Measurements on LiZnN (F-43m) find a density of 4.61 g/cm³ (antifluorite type) and a = 4.877 Å (C1_b, ordered). half-Heusler lithium zinc nitride was studied in LDA, where its D_calc equals 5.199 g/cc, its mean nearest-neighbour distance equals 2.077 Å, its lattice constant a equals 4.796 Å and its mean bond length between the N site and its 8 nearest neighbours equals 2.077 Å.
Experiment gives PbZrO3 (Pbam) a volume of 14.27 Å³/atom (100 K, diffraction). Within MACE-MPA-0 (machine-learned potential), PbZrO3 [Pnma] (remark: doubtful) is found to have a V/N of 14.6 Å3/atom.
Within rSCAN, Ru (ruthenium) (P = 12 GPa) is found to have a density of electronic states g(E) within roughly 0.2 eV on either side of the Fermi level of 0.751 states/eV per atom.
Within GGA-PBE, a 2D sheet of CdGeCl6 is found to have a frequency of the lowest Γ-point optical mode (negative values denote imaginary frequencies) of 49.15 cm⁻¹.
BaCdSn2O6 [R3, No. 146] was studied in MACE-MPA-0 (machine-learned potential), where its elastic stiffness constant C44 equals 24.23 GPa, its Poisson's ratio (Voigt–Reuss–Hill average) equals 0.331, its v_L (polycrystal) equals 4.744 km s⁻¹, its polycrystalline shear wave velocity equals 2.387 km s⁻¹ and its θ_D from the mean sound velocity equals 323.0 K.
Within PET-OMat-S (machine-learned potential), MnFe2Co [Cmmm, No. 65] ((100) in-plane biaxial strain of +4.5%) is found to have a total energy per atom referenced to zero strain of 30.62 meV atom⁻¹ and a mean in-plane stress σ_∥ (positive = tensile) of 9.247 GPa.
Within PBE0, In2YAlN4 [Cm, No. 8] is found to have a calculated lowest direct band-gap energy E_dir of 2.494 eV.
Within revPBE+D3(BJ), Sb2S3 (antimony trisulfide) [C2/m, No. 12] (-4.5% uniaxial strain parallel to [100]) (remark: doubtful: the k-points may have missed a band edge, or a crossing of bands) is found to have a m_e* of 0.16 m0.
Within GGA-PBEsol, ThCr2Si2-type LaCo2P2 ((110) in-plane biaxial strain of +3%) (remark: doubtful) is found to have a total energy per atom referenced to zero strain of 17.09 meV atom⁻¹.
MnCoNi6 [Pmm2, No. 25] (+1% uniaxial strain parallel to [010]) was studied in GGA-PBEsol, where its density of electronic states g(E) within roughly 0.2 eV on either side of the Fermi level equals 1.195 states/eV per atom, its spin polarization near the Fermi level equals -55.80 %, its max. atomic spin moment m_s equals 3.033 μB, its total energy per atom referenced to zero strain equals 0.852 meV atom⁻¹ and its stress along the uniaxial loading direction (positive for tension) equals 2.504 GPa.
WMoAgAl5 [P4/mmm, No. 123] ((100) in-plane biaxial strain of +3.6%) was studied in PET-MAD-S 1.6 (machine-learned potential), where its total energy per atom referenced to zero strain equals 22.08 meV atom⁻¹ and its mean in-plane stress σ_∥ (positive = tensile) equals 5.904 GPa.
Rb2PtS2 [Immm, No. 71] was studied in GGA-PBE (remark: without LO-TO splitting), where its top zone-centre optical mode equals 332 cm⁻¹.
Fe3Co2Pt [P4/mmm, No. 123] was studied in GGA-PBEsol, where its D_calc equals 11.20 g/cc, its mean nearest-neighbour distance equals 2.465 Å, its lattice constant a equals 2.722 Å, its lattice constant c equals 9.621 Å and its mean bond length between the Pt site and its 14 nearest neighbours equals 2.782 Å.
Within GGA-PBEsol, ordered AlP0.375As0.625 [Pm, No. 6] (-3.6% uniaxial strain parallel to [001]) (remark: doubtful) is found to have a mean electronic dielectric constant ε_∞ of 9.048 and a static refractive index n(0) averaged over directions of 3.008.
Within r²SCAN, Sn3GeSi2N8 [Pm, No. 6] (P = 2 GPa) is found to have a first-shell Si bond distance (max.) of 1.824 Å and a volume change of -1.497 %.
cubic perovskite cesium calcium bromide was studied in GGA-PBEsol, where its V/N equals 35.8 Å3/atom.